Benchmark for InCl (Cmcm)

Density. In the lab it is 4.18 g/cm³ (red form). Calculations give 4.44 g/cm³ with HSE06+D3, 4.46 g/cm³ with vdW-DF-cx, 4.23 g/cm³ with r²SCAN, 4.526 g/cm³ with PBEsol, 4.44 g/cm³ with r²SCAN+rVV10, 4.33 g/cm³ with optB86b-vdW and 4.228 g/cm³ with rev-vdW-DF2.

Melting point. In the lab it is 498 K. Calculations give 371.7 K with r²SCAN.